At the r2SCAN+D3(BJ) level, AgPSe [#62] shows a density of states within about 0.4 eV of the Fermi energy of 0.117 states/eV per atom.
According to PBEsol, CaCo2P2 [#139] has a density of 5.368 g cm⁻³, an average nearest-neighbor distance ⟨dNN⟩ of 2.360 Å, an a-axis lattice constant of 3.800 Å, a c-axis lattice parameter of 9.422 Å and an average Ca-site bond length (16 nearest neighbors) of 2.989 Å. Experiment gives it a = 3.858, c = 9.593 Å.